DFT results

Within DFT-LDA, tetragonal zinc indium selenide (ZnIn₂Se₄) in No. 111 (-1% (001) biaxial strain) (remark: without LO-TO splitting) is found to have a highest zone-center phonon frequency of 229 cm-1.

B2 CoGa in Pm-3m was studied in MACE-MPA-0 (machine-learned potential), where its volume equals 12.0 Å³/atom. When it is measured, the volume is 11.98 Å³/atom (diffraction).

tetragonal intermetallic Hf₂MoPd in No. 123 was studied in RPA@r²SCAN, where its formation energy equals -0.44 eV/atom.

Within HSE06 hybrid DFT, burnt lime (CaO) (external pressure of 4 GPa) is found to have a volume of 13.4 Å³/atom. As measured, CaO (Fm-3m) at ambient pressure has a volume of 13.94 Å³/atom (298 K, diffraction).

monoclinic gallium(I) chloride (GaCl) in No. 12 (shear strain of +2.4% between the [100] and [010] directions) was studied in rVV10 (remark: doubtful: it relaxed to a cell whose proportions differ from the given one's by over 8%), where its calculated band gap equals 0.00 eV.

Within r2SCAN meta-GGA, LaHS2 in P21/m (-1% uniaxial strain along [100]) (remark: without LO-TO splitting) is found to have a highest zone-center phonon frequency of 2678 cm-1.

Within DFT (PBEsol), Ti3AlC in Pm-3m (+2.25% uniaxial strain along [110]) is found to have a lowest optical phonon at the zone centre (negative if imaginary) of 218.8 cm⁻¹.

rhombohedral intermetallic MgSn₂ in No. 166 was studied in r2SCAN meta-GGA, where its elastic constant C13 equals 31.36 GPa, its elastic constant C33 equals 59.62 GPa, its elastic constant C44 equals 20.14 GPa, its Poisson's ratio (Hill average) equals 0.298, its longitudinal speed of sound in a polycrystal equals 3.577 km/s and its transverse speed of sound in a polycrystal equals 1.920 km/s.

Within r²SCAN+rVV10, orthorhombic intermetallic NbAl₂ in No. 59 is found to have a density of states within about 0.2 eV of the Fermi level of 0.542 states/eV per atom.

Within HSEsol, monoclinic Sr₃La₃AlGa₂Si₃ in No. 5 is found to have a calculated band gap of 0.00 eV.

monoclinic SrY₂F₈ (strontium yttrium fluoride) in No. 12 (uniaxially strained by -1% along [001]) was studied in HISS, where its calculated band gap equals 10.57 eV.

Within r2SCAN meta-GGA, tetragonal Ca₄Pt₂FeNiN₂ in No. 139 is found to have a net magnetic moment of 0.20 μB/atom.

Within DFT-LDA, Li2CuBiS4 in I-42m (remark: doubtful: it includes the strain energy of another functional's geometry) is found to have an energy of mixing from Cu3BiS4 and Li3BiS4 in the I-42m structure of 10.20 meV/atom.

KNa2VO4 in I-42m (at 5 GPa) was studied in LDA+U (remark: without LO-TO splitting), where its highest zone-center phonon frequency equals 850 cm-1.

LaPtIrP2 in I-4m2 was studied in PET-OMAD-S (machine-learned potential) (remark: doubtful: it relaxed to a cell whose proportions differ from the given one's by over 8%; without LO-TO splitting), where its highest zone-center phonon frequency equals 363 cm-1.

Within DFT (PBEsol), In2Ga3P3Te3 in Pmm2 is found to have a volume of 26.2 Å³/atom.

MgCd3SeSTe2 in Pm was studied in r2SCAN meta-GGA, where its mean electron effective mass equals 0.14 m_e.

RbNaCd2P2 in P4mm was studied in DD-RSH-CAM, where its calculated band gap equals 0.94 eV.

Within HSE06 hybrid DFT, BeCuGe2As4 in I-42m is found to have a formation energy of -0.09 eV/atom.

Within r2SCAN meta-GGA, triclinic Cs₃KH₄O₄ in No. 1 is found to have a static dielectric constant of 10.9.

Within MS0, cubic intermetallic Co₃NiMn₄ in No. 229 is found to have a formation energy of -0.27 eV/atom.

orthorhombic In₂Ga₂P₃Sb in No. 35 was studied in sX-LDA, where its calculated band gap equals 0.40 eV.

Within TM, tetragonal MgAl₂Se₄ (magnesium aluminum selenide) in No. 121 is found to have a hole mass (harmonic mean over directions) of 0.965 m_e.

Within r2SCAN meta-GGA, trigonal SrZn₂P₂ (strontium zinc phosphide) in No. 164 is found to have a mean electron effective mass of 0.33 m_e.